We ran r2SCAN+D3(BJ)-ATM on hexagonal NbCu₂Al [P6₃/mmc] and found that its cell volume per atom is 14 Å³ per atom.

We ran r2SCAN meta-GGA on trigonal Ga₄AsSb₃ [P3m1] and found that its cell volume per atom is 27 Å³ per atom.

When Ag2ZnSiS4 [I-4] is calculated with HSE06 hybrid DFT, the cell volume per atom is 21 Å³ per atom.

We ran vdW-DF on hexagonal HgP₂ [P6₃/mmc] (under an applied pressure of 4 GPa) (remark: doubtful: it relaxed to a cell whose proportions differ from the given one's by over 8%) and found that its cell volume per atom is 21 Å³ per atom.

We ran r2SCAN meta-GGA on cubic triiron silicide [Fm3̄m] and found that its cell volume per atom is 11 Å³ per atom. Experimentally, it has a volume of 11.34 Å³/atom (diffraction).

When cubic Cd₄LaY [F4̄3m] is calculated with mBEEF, the cell volume per atom is 25 Å³ per atom.

When trigonal MgZn₂O₃ [P3m1] (under an applied pressure of 20 GPa) is calculated with r2SCAN meta-GGA, the cell volume per atom is 11 Å³ per atom.

When cubic W₂ZnO₄ [Fd3̄m] (biaxial ε∥ = -0.75%, (111) plane) is calculated with PET-MAD-S 1.6 (machine-learned potential), the cell volume per atom is 11 Å³ per atom.

We ran PET-OMAD-S (machine-learned potential) on rhombohedral SbP₃ [R3] and found that its cell volume per atom is 21 Å³ per atom.

We ran PET-OMat-S (machine-learned potential) on rhombohedral AlBN₂ [R3m] (under an applied pressure of 6 GPa) and found that its cell volume per atom is 8 Å³ per atom.

We ran HSE06 hybrid DFT on stannite Cu₂CdSiTe₄ [I4̄2m] (uniaxial strain ∥ [100]: -2%) and found that its cell volume per atom is 28 Å³ per atom.

We ran r2SCAN+D4 on orthorhombic InGa₃As₂Sb₂ [Amm2] (under an applied pressure of 2 GPa) and found that its cell volume per atom is 26 Å³ per atom.

We ran TPSS on tetragonal LaPtAl₃ [I4mm] and found that its cell volume per atom is 20 Å³ per atom.

When triclinic Ag₂InGaSSe₃ [P1] is calculated with r2SCAN meta-GGA, the cell volume per atom is 25 Å³ per atom.

When BaIrNiAu [R3m] is calculated with DFT (PBEsol), the cell volume per atom is 22 Å³ per atom.

When tetragonal V₂Pd₃ [I4/mmm] is calculated with HSE06 hybrid DFT, the cell volume per atom is 14 Å³ per atom.

When orthorhombic gold difluoride [Cmce] is calculated with HSE06+D3(BJ), the cell volume per atom is 16 Å³ per atom.

We ran PET-OMAD-S+D3(BJ) (machine-learned potential) on Mo2W2Se3S5 [Cm] and found that its cell volume per atom is 17 Å³ per atom.

We ran r2SCAN meta-GGA on tetragonal MoRu₃Al₂ [P4/mmm] and found that its cell volume per atom is 14 Å³ per atom.

We ran HSE06 hybrid DFT on Al3InSe4 [Pm-3m] (+0.8% uniaxial strain along [110]) and found that its cell volume per atom is 21 Å³ per atom.

We ran SOGGA11 on tetragonal AuGaTe₂ [I4̄2d] and found that its cell volume per atom is 31 Å³ per atom.

When cubic TaRuAs [F4̄3m] (biaxial ε∥ = +3%, (111) plane) is calculated with PET-OMat-S (machine-learned potential), the cell volume per atom is 18 Å³ per atom.

We ran EAM (force field) on tetragonal Pt₃Ni₂Au [P4/mmm] and found that its cell volume per atom is 14 Å³ per atom.

When Ba2V3O9 [P21] (+1% biaxial strain in the (001) plane) is calculated with HSE12, the cell volume per atom is 15 Å³ per atom. Experiment gives unstrained Ba2V3O9 (P21) a volume of 14.70 Å³/atom (diffraction).